DFT results

[PBE] TiP (Fm-3m): density of states within about 0.2 eV of the Fermi level = 0.626 states/eV per atom, mean Fermi velocity = 5.240 10⁵ m/s
[PBEsol] Ti3Si (P42/n): volume = 15.8 Å³/atom
[SevenNet-l3i5 (machine-learned potential)] HfGeSi4N8 (Pm), +2.4% biaxial strain in the (001) plane: volume = 12.3 Å³/atom
[PET-MAD-S 1.6 (machine-learned potential)] BaSb2 (P6/mmm): bulk modulus = 35 GPa
[PBEsol] strontium tin oxide (I4/mcm), on the lattice of SrTiO3: calculated band gap = 3.09 eV; vs expt.: unstrained SrSnO3 (Pnma): optical gap = 4.1 eV (roughly, an indirect gap, at an unstated temperature)
[optB88-vdW] ReMoS2Te2 (P3m1): volume = 21.6 Å³/atom
[PBE] CoPtAl2 (P4/mmm), -1% biaxial strain in the (001) plane: density of states within about 0.2 eV of the Fermi level = 0.346 states/eV per atom, mean Fermi velocity = 6.424 10⁵ m/s, spin polarisation near the Fermi level = 17.22 %, largest spin moment on one atom = 0.793 μB, energy relative to the unstrained cell = 1.569 meV/atom, mean in-plane stress, positive in tension = -1.803 GPa
[PW91] Ba2CuS3 (P-6), on the lattice of Ba2CuSe3: density of states within about 0.2 eV of the Fermi level = 0.725 states/eV per atom, spin polarisation near the Fermi level = -49.98 %, largest spin moment on one atom = 0.323 μB
[HSE06@PBE] Ge3Br2I4 (P-3m1): calculated smallest direct gap = 1.928 eV
[PBE] ordered Sn0.5Ge0.5Se2 (I-4), +1.5% biaxial strain in the (001) plane: lowest optical phonon at the zone centre (negative if imaginary) = 40.97 cm⁻¹, mean electronic relative permittivity = 6.829, long-wavelength refractive index (mean over directions) = 2.613
[LAK] YNiPdAl3 (P63/mmc) (remark: doubtful: it includes the strain energy of another functional's geometry): formation energy = -0.71 eV/atom
[PBEsol] ordered K0.5Na0.5F (R-3m), +6.75% shear strain between [11-20] and [0001]: energy relative to the unstrained cell = 6.171 meV/atom, shear stress = 1.900 GPa